Simulation summary

r²SCAN gives Na5InS4 (Pmn21) a calculated smallest valence-to-conduction band separation at the same k-point of 2.79 eV.

HSE06 gives tetragonal cesium potassium copper oxide CsK2CuO2 (No. 139) a calculated electronic band gap of 2.93 eV.

PBE predicts that tetragonal intermetallic Ti3W5Cu6 (No. 99) has a net magnetic moment μ of 0.03 μB/atom.

PBE gives tetragonal As1 Pa1 Ru1 Sb1 (No. 129) a density of 10.54 g cm⁻³, an energy relative to the most stable decomposition products of 8 meV per atom, an E_coh per atom of 5.51 eV/atom and a total density of states (TDOS) at EF of 0.60 per eV per atom.

r²SCAN+U gives monoclinic silver manganese oxide AgMnO2 (No. 12) a calculated smallest valence-to-conduction band separation at the same k-point of 1.36 eV.

r²SCAN+U gives triclinic cobalt scandium fluoride CoScF6 (No. 2) a maximum on-site magnetic moment of 3.18 Bohr magnetons, a saturation magnetic polarisation Js of 0.00 T and a FM stabilisation energy against the most favourable competing order of -3 meV per magnetic atom.

PBE predicts that rhombohedral lutetium oxychloride (LuOCl) (No. 166) has a V/N of 20.6 Å^3/atom.

r²SCAN predicts that tetragonal intermetallic MnRhSn4 (No. 97) has a maximum on-site magnetic moment of 3.51 Bohr magnetons, a saturation magnetic polarisation Js of 0.00 T, a modulus of the electron spin polarization P(EF) of 0.0 % and a FM stabilisation energy against the most favourable competing order of -29.1 meV per magnetic atom.

When MoO2 (P21/c) is measured, the volume is 10.83 Å³/atom (diffraction). PBEsol predicts that orthorhombic molybdenum dioxide (MoO2) (No. 44) has a V/N of 14.2 Å^3/atom.

HSE06 predicts that trigonal rubidium gold sulfide RbAu3S2 (No. 164) has a calculated electronic band gap of 2.35 eV.

r²SCAN gives monoclinic sodium molybdenum fluoride NaMoF4 (No. 15) a net magnetic moment μ of 0.00 μB/atom.

PBE force theorem, mean field gives hexagonal cobalt hydride Co3H (No. 182) (transition: Curie) a Curie temperature TC in the mean-field approximation (force theorem) of 1537 K.

r²SCAN predicts that tetragonal sodium thallium sulfide NaTl3S4 (No. 97) has a net magnetic moment μ of 0.00 μB/atom.

r²SCAN predicts that brownmillerite-type Ca2Co2O5 (No. 46) has a maximum on-site magnetic moment of 2.68 Bohr magnetons, a saturation magnetic polarisation Js of 0.18 T, a modulus of the electron spin polarization P(EF) of 39 % and a FM stabilisation energy against the most favourable competing order of -78 meV per magnetic atom.

r²SCAN+rVV10 predicts that hexagonal calcium hydroxide bromide (Ca(OH)Br) (No. 186) has a ΔHf of -2.21 eV/atom.

HSE06 predicts that orthorhombic cesium copper vanadium sulfide CsCu2VS4 (No. 28) has a calculated electronic band gap of 2.02 eV.

r²SCAN predicts that tetragonal yttrium manganese palladium silicide Y2MnPd3Si4 (No. 115) has a V/N of 17.0 Å^3/atom.

PBE0 predicts that kotoite-type magnesium orthoborate has a ΔHf of -2.76 eV/atom.

r²SCAN gives tetragonal intermetallic Pd2Au7In3 (No. 123) a density of 15.05 g cm⁻³, an energy relative to the most stable decomposition products of -3 meV per atom, an E_coh per atom of 3.53 eV/atom and a total density of states (TDOS) at EF of 0.31 per eV per atom.

rev-vdW-DF2 predicts that cubic ordered Ge0.5Si0.5F4 (No. 215) has a density of 2.55 g cm⁻³.

r²SCAN gives monoclinic cesium manganese iron antimonide Cs3Mn4Fe2Sb6 (No. 12) a density of 5.17 g cm⁻³, an energy relative to the most stable decomposition products of 23 meV per atom, an E_coh per atom of 2.98 eV/atom and a total density of states (TDOS) at EF of 0.15 per eV per atom.

r²SCAN predicts that orthorhombic As1 Pr1 Te1 (No. 62) has a density of 6.80 g cm⁻³ and an energy relative to the most stable decomposition products of -60 meV per atom.

HSE06 gives orthorhombic barium holmium oxide Ba3Ho2O6 (No. 63) (remark: 4f levels left out) a calculated smallest valence-to-conduction band separation at the same k-point of 4.19 eV.

In experiments on MgTe (phase not stated), the band gap is 3.5 eV (approximate value). HSE06 predicts that NiAs-type magnesium telluride has a calculated electronic band gap of 1.49 eV.

rev-vdW-DF2 predicts that trigonal C1 N2 Y2 Zr4 (No. 164) has a ΔHf of -1.05 eV/atom.

Experimentally, NiAs (P63/mmc) has a volume of 14.07 Å³/atom (diffraction). r²SCAN predicts that nickeline (NiAs) (P63/mmc) has a V/N of 14.1 Å^3/atom.

r²SCAN predicts that tetragonal B1 Ca2 Os2 Si2 (No. 139) has a density of 6.95 g cm⁻³, an energy relative to the most stable decomposition products of 104 meV per atom, an E_coh per atom of 5.57 eV/atom and a total density of states (TDOS) at EF of 0.39 per eV per atom.

PBE predicts that CsVS2 (I-42d) has a V/N of 30.4 Å^3/atom.

r²SCAN+rVV10 gives Ba3BiO3Br3 (Pnma) a density of 5.54 g cm⁻³, an energy relative to the most stable decomposition products of -29 meV per atom and an E_coh per atom of 4.72 eV/atom.

r²SCAN gives cubic Al1 Br4 I4 Li1 Si1 (No. 198) a ΔHf of -0.96 eV/atom.

a learned potential, on a structure that the potential relaxed and DFT didn't gives orthorhombic intermetallic Ni4Pd4CuSn (No. 65) a volume of the MLFF-optimized structure without DFT optimization of 13.22 Å^3/atom, an E_f (MLIP energy and geometry, not DFT-relaxed) of -0.190 eV/atom and an energy relative to competing phases from a machine-learning potential, on a geometry optimized with the potential but not with DFT of 76 meV per atom.

r²SCAN gives orthorhombic Cr2 Hg1 S1 Se3 (No. 44) a ΔHf of -0.73 eV/atom.